compound & space group & system & theory & remark & result & measured \\
\hline
α-gallium nitride & - & under biaxial strain of +1.2% in the (11-20) plane & Tersoff (force field) & - & strain energy Es 3.726 meV atom⁻¹; average in-plane stress (σxx + σyy)/2 (tensile > 0) 4.356 GPa & - \\
MgMnO3 ilmenite & - & - & AM05 & not the ground state & maximum local spin moment 2.771 μ_B & ordered moment = 2.527 μB (for Mn, 3 K, powder neutron diffraction) \\
Sb4S3Se3 & P21/m & +1% biaxial strain in the (001) plane & HSE06 & - & calculated minimum direct band gap 1.521 eV & Sb4S3Se3 (alloy, Pnma): band gap = 1.33 eV (nanostructure, optical absorption) \\
SnSi2O6 & C222 & - & PBE & doubtful: it includes the strain energy of another functional's geometry & E_f -2.26 eV atom⁻¹ & - \\
Al2AsPO8 & I-4 & under biaxial strain of +1.2% in the (001) plane & PBEsol & - & volume 16.4 Å3/atom & - \\
CdHgZn2S4 & P3m1 & under biaxial strain of -1% in the (10-10) plane & PBEsol & without LO-TO splitting & maximum zone-center phonon frequency (no LO-TO splitting) 337 cm⁻¹ & - \\
dolomite-type MgCdC2O6 & - & shear strain of +1.8% between the [1-100] and [0001] directions & PBE & - & average nearest-neighbour interatomic distance 1.482 Å; shortest O nearest-neighbour distance 1.297 Å; longest O–X distance (X = first-shell neighbor) 1.299 Å & - \\
GaAlAsSb & R3m & - & PBE+D3(BJ) & - & me* 0.08 m0 & - \\
BeFeNi2 & P4/mmm & under biaxial strain of +1.5% in the (001) plane & PBE & - & a 2.565 Å; c-axis lattice parameter 6.208 Å; density ρ 7.410 g/cm³; average nearest-neighbour interatomic distance 2.327 Å; shortest Fe nearest-neighbour distance 2.522 Å; longest Fe–X distance (X = first-shell neighbor) 2.565 Å & - \\
WMoSSe3 & P3m1 & - & PBE & doubtful: it includes the strain energy of another functional's geometry & E_f -0.66 eV atom⁻¹ & - \\
TiInO3 & R3c & - & LDA & - & density of states N(E) averaged over approximately EF ± 0.2 eV 0.558 states/eV per atom & - \\
gallium arsenide (GaAs) & F-43m & lattice fixed to that of GaP & PBEsol & - & static dielectric constant κ 13.2 & unstrained GaAs (F-43m): static permittivity = 12.5 (DC) \\
molybdenum disulphide (MoS2) & - & sheet, +3% uniaxial strain along the shortest lattice vector & non-SCC DFTB+LJ (tight binding) & - & lowest ω_opt(Γ) (< 0 if imaginary) 476.4 cm⁻¹ & - \\
cadmium sulphide (CdS) & P63/mmc & - & PET-MAD-S 1.6 (machine-learned potential) & - & relative energy E_rel (reference: P63mc structure) 113.4 meV atom⁻¹ & - \\
Cu3Se2 & P4mm & lattice fixed to that of Cu3Te2 & r2SCAN & - & density of states N(E) averaged over approximately EF ± 0.2 eV 0.652 states/eV per atom & - \\
carbon (C) & Fd-3m & under biaxial strain of -1% in the (001) plane & LDA (VWN) & - & me* 0.40 m0 & unstrained C (diamond, Fd-3m): electron mass = 0.386 m_e (single crystal, conductivity, time-resolved cyclotron resonance) \\
ordered Si0.5Ge0.5O2 & I41md & - & r2SCAN & - & volume 8.6 Å3/atom & - \\
TaCl2Br2 & Cm & pressurized to 3 GPa & PBE+D3(BJ) & - & volume 23.8 Å3/atom & - \\
hcp Pt & P63/mmc & - & r2SCAN & - & density ρ 20.96 g/cm³; average nearest-neighbour interatomic distance 2.737 Å; a 2.737 Å; c-axis lattice parameter 4.766 Å; min. NN distance for Pt 2.737 Å & Pt (Fm-3m): density = 21.45 g/cm³ (pure) \\
BeZn3S3Se & P3m1 & - & PBEsol & - & me* 0.19 m0 & - \\
InS & Pnma & - & r2SCAN & - & density of states N(E) averaged over approximately EF ± 0.2 eV 0.189 states/eV per atom; relative energy E_rel (reference: Pnnm structure) 118.6 meV atom⁻¹ & - \\
TiTa2CN2 & P-3m1 & - & PET-OMat-S (machine-learned potential) & without LO-TO splitting & maximum zone-center phonon frequency (no LO-TO splitting) 631 cm⁻¹ & - \\
BaCaHf2O6 & P4/mmm & lattice fixed to that of BaPbHf2O6 & SCAN & - & calculated energy gap 4.08 eV & - \\
Sc2YN3 & P-3m1 & - & PBE & doubtful: it includes the strain energy of another functional's geometry & E_f -1.80 eV atom⁻¹ & - \\
ZrWC & P3m1 & - & PBEsol & without LO-TO splitting & maximum zone-center phonon frequency (no LO-TO splitting) 631 cm⁻¹ & - \\
3C-SiC & F-43m & - & TPSS & - & calculated minimum direct band gap 4.625 eV & smallest direct gap = 6.0 eV (cubic, 300 K) \\
Mg3Al4 & C2/m & (001) biaxial strain, ε∥ = +2%, ε⊥ = 0 & rev-vdW-DF2 & - & electronic DOS g(EF) 0.395 states/eV per atom & - \\
Ba2GaTaO6 & Fm-3m & - & LDA & - & volume 12.7 Å3/atom & - \\
4H-cadmium telluride & - & - & PBEsol & - & lowest ω_opt(Γ) (< 0 if imaginary) 23.14 cm⁻¹ & - \\
K3AgCr2O8 & P-3m1 & shear strain of +1.12% between the [0001] and [1-100] directions & PBE & doubtful: the cell may not be fully relaxed & hole effective mass (harmonic mean over directions) 5.601 m0; strain energy Es 0.054 meV atom⁻¹; stress in shear 0.095 GPa & - \\
LaYIn2O6 & P3m1 & - & WC & - & me* 0.31 m0 & - \\
cubic LaAlO3 & Pm-3m & on the lattice of YAlO3 & MACE-MPA-0 (machine-learned potential) & - & G_VRH 153.3 GPa; modulus of elasticity (Hill average) 386.1 GPa; c11 442.4 GPa; c12 178.9 GPa; c44 169.7 GPa; Hill-averaged Poisson ratio 0.259 & - \\